Task: estimate the r2SCAN+rVV10 result for PdSbO4 (Cmmm).
Answer: cell volume per atom 12 Å³/atom

Q: What does r2SCAN+rVV10 give for HfSe (P-6m2)?
A: The cell volume per atom is 19 Å³/atom.

Q: What does r2SCAN meta-GGA give for TlO2H (Pmn21)?
A: The cell volume per atom is 11 Å³/atom.

Task: estimate the r2SCAN+D4 result for Ag3SbTe3 (Pnma).
Answer: cell volume per atom 29 Å³/atom

Q: What does r2SCAN+rVV10 give for Bi4O7 (P-1)?
A: The cell volume per atom is 15 Å³/atom.
Experiment gives it a volume of 15.47 Å³/atom (diffraction).

Q: What does r2SCAN meta-GGA give for ScTaC (P-3m1)?
A: The cell volume per atom is 15 Å³/atom.

Task: estimate the r2SCAN meta-GGA result for CaSr3O4 (Pm-3m).
Answer: cell volume per atom 16 Å³/atom

Task: estimate the r2SCAN meta-GGA result for Al4Fe5Mn (Pmmm).
Answer: cell volume per atom 13 Å³/atom